According to DFT (r2SCAN), orthorhombic NbCu₂ (space group No. 71) (with the lattice vectors of NbPd₂) has a nearest-neighbor distance averaged over all atoms of 2.747 Å and an average nearest-neighbor distance at the 12-coordinate Cu site of 2.799 Å.

According to DFT (PBEsol), Mg2In (space group I4/mmm) has an average vF of 11.39 10⁵ m/s, a Hill shear modulus of 15.43 GPa, a modulus of elasticity (Hill average) of 41.24 GPa, a single-crystal elastic constant C11 of 57.14 GPa, a single-crystal elastic constant C12 of 32.34 GPa and a single-crystal elastic constant C13 of 33.64 GPa.

According to hybrid DFT (HSE06), LaAuSO2 (space group P21) (-2.4% biaxial strain in the (001) plane) has a calculated Eg of 2.25 eV.

At the DFT (r2SCAN) level, tetragonal Cd₄SnSe₅ (space group No. 139) ([110] axis strained uniaxially by -2%) shows a lowest zone-center optical phonon frequency (negative if imaginary) of 32.19 cm⁻¹.

At the hybrid DFT (HSE06) level, hexagonal Zr₃RhAl₃Sn₂ (space group No. 189) (remark: doubtful: it includes the strain energy of another functional's geometry) shows a ΔHf of -0.66 eV per atom.

According to HISS, CdSnZn2Te4 (space group C2/m) has a lowest zone-center optical phonon frequency (negative if imaginary) of -35.09 cm⁻¹.

At the DFT (r2SCAN) level, cubic Ba₂ScTiO₆ (space group No. 225) shows a volume per atom of 13.6 Å^3/atom.

Experimentally, SrC2 (I4/mmm) has a volume of 19.09 Å³/atom (diffraction). At the DFT (LDA) level, monoclinic strontium carbide (SrC₂) (space group No. 12) shows a volume per atom of 18.0 Å^3/atom.

At the DFT (PBEsol) level, wurtzite-derived Mg2SbN3 (space group Cmc21) (remark: doubtful: two programs disagree under PBEsol) shows a ΔHf of -0.44 eV per atom.

According to hybrid DFT (HSE06), tetragonal K₂Ca₂PAs (space group No. 99) has a ΔHf of -0.90 eV per atom.

At the hybrid DFT (HSE06) level, cubic BaAg₅ (space group No. 216) shows a mean density of states in a window of roughly ±0.2 eV centred on EF of 0.605 states/eV per atom.

At the DFT (PBEsol) level, tetragonal Pd₂PtSn (space group No. 123) (under biaxial strain of -1.5% in the (001) plane) shows a lowest zone-center optical phonon frequency (negative if imaginary) of 96.63 cm⁻¹.